Calculated properties

At the r²SCAN+U level, CaLaFeO₄ (I4mm, no. 107) shows a computed direct band gap of 2.67 eV.
According to r2SCAN meta-GGA, Sr₂ScTiO₆ (C2/m, no. 12) has an average atomic basin volume of strontium from Bader analysis of 16.3 Å³, an average atomic basin volume of scandium from Bader analysis of 7.9 Å³, an average atomic basin volume of titanium from Bader analysis of 6.6 Å³ and an average atomic basin volume of oxygen from Bader analysis of 13.5 Å³.
At the r2SCAN meta-GGA level, ScFe6Ge6 (P6/mmm) shows a largest spin magnetic moment in an atom-centered sphere of 2.52 Bohr magnetons and an energy of the most stable non-altermagnetic spin configuration with respect to the most stable altermagnetic one of -295 meV per magnetic atom. As measured, it has an ordered moment of 1.52 μB (for Fe, 2 K, powder neutron diffraction).
According to r²SCAN+rVV10, La₆GeAs₅ (C2/m, no. 12) has a N_5d(E_F) of La in states/(eV·La atom) of 0.33, a N_4f(E_F) of La in states/(eV·La atom) of 0.10, a N_4s(E_F) of Ge in states/(eV·Ge atom) of 0.002, a N_4p(E_F) of Ge in states/(eV·Ge atom) of 2.49, a N_4s(E_F) of As in states/(eV·As atom) of 0.003 and a N_4p(E_F) of As in states/(eV·As atom) of 0.38.